Simulation summary

## WMo3S4Se4 in Pm, neutral Se vacancy (site 4 of 4), 24-atom cell
rev-vdW-DF2 results
mean outward relaxation of the nearest neighbours around the defect: -0.061 Å
largest host-atom relaxation distance: 0.089 Å

## GaAlInN<sub>3</sub> in P3m1, trigonal, (11-20) face, 9.1 Å film
GGA-PBEsol results
average nearest-neighbor distance ⟨d<sub>NN</sub>⟩: 1.934 Å
height difference between the highest and lowest nuclei in the film: 8.439 Å
minimum nearest-neighbour distance: 1.865 Å

## TiVSi4 in F222
GGA-PBE results
DOS near E<sub>F</sub> (about ±0.2 eV): 0.336 states/eV per atom

## Ag<sub>2</sub>Al<sub>3</sub> in C2/m, monoclinic, (001) face, 5.0 Å film
GGA-PBE results
DOS near E<sub>F</sub> (about ±0.2 eV): 0.442 states/eV per atom

## YHf2Zr in Pmm2
GGA-PBE results
DOS near E<sub>F</sub> (about ±0.4 eV): 0.993 states/eV per atom

## Ru<sub>2</sub>CoSn in Fm-3m, cubic, (110) face, 4.3 Å film
r²SCAN results
remark: doubtful
WF: 4.62 eV

## Tl2ClI in Amm2, sheet, 3 layers
rev-vdW-DF2 results
remark: doubtful
ionization potential: 4.96 eV

## Ti<sub>2</sub>Pt<sub>2</sub>GeSi in R3m, rhombohedral, neutral V<sub>Ge</sub> center, 24-atom cell
revPBE results
calculated E<sub>LUMO</sub> − E<sub>HOMO</sub>: 0.000 eV

## chalcopyrite-type CuInTe<sub>2</sub>, neutral V<sub>Cu</sub> center, 32-atom cell
LDA results
calculated largest energy gap near the Fermi level: 0.244 eV
calculated E<sub>LUMO</sub> − E<sub>HOMO</sub>: 0.000 eV
measured: undoped CuInTe2 (chalcopyrite, I-42d): band gap 0.95 eV (298 K)

## CuGaS<sub>2</sub> in Pmn2<sub>1</sub>, orthorhombic, (100) face, 3.8 Å film
PW91 results
remark: doubtful: it includes the strain energy of another functional's geometry
surface formation energy: 0.32 J/m²

## Li3N in P6/mmm, (11-20) surface, 12.6 Å film
PBE+D3 results
electron affinity (EA): 2.87 eV

## TiNbSi<sub>4</sub> in Amm2, orthorhombic, Ge<sub>Si</sub> center (site 4 of 4), 25% Ge
GGA-PBE results
DOS near E<sub>F</sub> (about ±0.4 eV): 0.418 states/eV per atom

## CuNbO<sub>3</sub> in R-3c, rhombohedral, (11-20) face, 10.3 Å film
rev-vdW-DF2 results
remark: doubtful: it includes the strain energy of another functional's geometry
surface formation energy: 0.89 J/m²

## InGaP<sub>2</sub> in P3m1, trigonal, (11-20) face, 6.0 Å film
LDA results
remark: doubtful: it includes the strain energy of another functional's geometry
surface formation energy: 0.83 J/m²

## ZnAl<sub>2</sub> in P-3m1, trigonal
GGA-PBE results
DOS near E<sub>F</sub> (about ±0.2 eV): 0.339 states/eV per atom
average electron speed at the Fermi level: 13.23 10⁵ m/s

## MoSSe in Cm, monoclinic, nanosheet, 2 layers
r2SCAN+D3(BJ) results
average electron effective mass: 0.51 m0

## Al<sub>2</sub>NP in P3m1, trigonal, (11-20) face, 5.2 Å film
HSEsol results
calculated E<sub>g</sub> (direct): 2.440 eV

## In<sub>2</sub>GaAlSb<sub>3</sub>As in Pm, monoclinic
LDA results
formation enthalpy: -0.12 eV atom⁻¹

## SrCu2Sb2 in P4/nmm, (100) surface, 9.0 Å film
GGA-PBEsol results
WF: 4.06 eV

## Heusler TiFe2Sn in Fm-3m, (110) surface, 8.4 Å film
GGA-PBEsol results
total magnetic moment per atom: 0.29 μB/atom

## Pb3GeSi3C5 in P3m1, Sb substituting for Pb (site 1 of 3), 1 in 9
GGA-PBE results
a-axis lattice constant: 3.549 Å
c: 17.82 Å
mean dopant–neighbour distance over the 4 closest atoms: 2.135 Å
volume change per atom: -0.826 %

## sphalerite-type CdTe
rVV10 results
calculated largest energy gap near the Fermi level: 0.531 eV
calculated E<sub>LUMO</sub> − E<sub>HOMO</sub>: 0.531 eV
measured: band gap 1.44 eV (β, 300 K)

## CdHg<sub>2</sub>Te<sub>3</sub> in P3m1, trigonal, Bi<sub>Te</sub> center (next to 1 Cd and 3 Hg), 1 in 12
r²SCAN results
remark: doubtful: the moment doesn't fit the electron count, so bands are partly filled on this k-mesh
net spin magnetic moment per cell: 0.555 μ_B
highest spin moment of any atom: 0.118 μ_B

## stishovite (SiO<sub>2</sub>) in P4<sub>2</sub>/mnm, tetragonal, (100) face, 10.6 Å film
HSE06@PBE results
calculated E<sub>g</sub> (direct): 6.520 eV
measured: bulk SiO2 (P42/mnm): optical gap 8.75 eV (single crystal, 290 K, optical absorption threshold)